First-principles data

1. ordered K0.4Na0.6F (#139): DFT-PBE (remark: doubtful) hole mass (harmonic mean over directions) 4.207 m_e
2. B2 TiZn (#221), relaxed from Pmma: DFT-PBE density 6.046 g/cm³, mean distance to the nearest neighbour 2.724 Å, lattice constant a 3.145 Å, shortest distance from Zn to another atom 2.724 Å; vs experiment: a = 3.146 Å (B2 (CsCl type))
3. wurtzite InAs (#186), under biaxial strain of +1% in the (11-20) plane: GFN1-xTB (tight binding) (remark: without LO-TO splitting) top optical phonon 229 cm-1; vs experiment: InAs (P63mc): highest zone-centre phonon = 217.2 cm⁻¹ (nanostructure, 78 K, Raman scattering)
4. ordered BaHf0.5Zr0.5O3 (#123), uniaxial strain ∥ [001]: +2.25%, transverse dimensions constant: DFT-PBEsol mean distance to the nearest neighbour 2.265 Å, shortest distance from Hf to its first shell of neighbours 2.086 Å, longest distance from Hf to its first shell of neighbours 2.116 Å
5. Li2VSe2 (Fmm2), +2% biaxial strain in the (001) plane: DFT-PBEsol lattice constant a 8.309 Å, lattice constant b 8.590 Å, lattice constant c 11.57 Å, density 3.583 g/cm³, mean distance to the nearest neighbour 2.524 Å, shortest distance from V to its first shell of neighbours 2.490 Å
6. LaNbSi2 (Pmn21): DFT-PBE density 6.017 g/cm³, mean distance to the nearest neighbour 2.639 Å, lattice constant a 3.823 Å, lattice constant b 7.697 Å, lattice constant c 5.402 Å, mean distance from the La site to its 7 nearest neighbours 3.114 Å
7. CrMoN2 (#164), under biaxial strain of -1.5% in the (0001) plane: DFT-PBE (remark: doubtful) strain normal to the (0001) plane 0.813 %
8. PAsO4 (#62), under biaxial strain of -0.8% in the (001) plane: PBE+D3(BJ) lowest optical phonon at the zone centre (negative if imaginary) 37.73 cm⁻¹
9. ordered MnS0.5Se0.5 (#187): DFT-PBEsol mean Fermi velocity 2.951 10⁵ m/s, largest spin moment on one atom 3.633 μB
10. ordered In0.75Ga0.25Se0.75S0.25 (#156), under biaxial strain of +1.5% in the (0001) plane: PET-MAD-S 1.6+D3(BJ) (machine-learned potential) (remark: without LO-TO splitting) top optical phonon 278 cm-1
11. ordered Sn0.5Ge0.5S0.5Te0.5 (#160): DFT-r2SCAN calculated band gap 0.55 eV
12. In5GaN6 (#156): MACE-MPA-0+D3(BJ) (machine-learned potential) energy of formation -0.11 eV/atom
13. Ca3Zr3Sn2C2 (#115), under biaxial strain of -1% in the (100) plane: DFT-PBE density of states within about 0.2 eV of the Fermi level 0.515 states/eV per atom, energy relative to the unstrained cell 2.627 meV/atom, mean in-plane stress, positive in tension -2.039 GPa
14. eta-Cu2In (P63/mmc): MACE-MPA-0 (machine-learned potential) volume 15.5 Å³/atom
15. IrCo2 (#164), P = 20 GPa: DFT-PBEsol (remark: not the ground state) volume 11.2 Å³/atom
16. rock-salt MgSe, under biaxial strain of -1.2% in the (111) plane: DFT-PBEsol lattice constant a 5.417 Å, density 4.316 g/cm³, mean distance to the nearest neighbour 2.709 Å, shortest distance from Se to its first shell of neighbours 2.709 Å, longest distance from Se to its first shell of neighbours 2.709 Å, strain normal to the (111) plane 0.718 %; vs experiment: unstrained MgSe (halite type, Fm-3m): density = 4.27 g/cm³; unstrained MgSe (rock salt, Fm-3m): a = 5.46 Å (300 K, X-ray diffraction)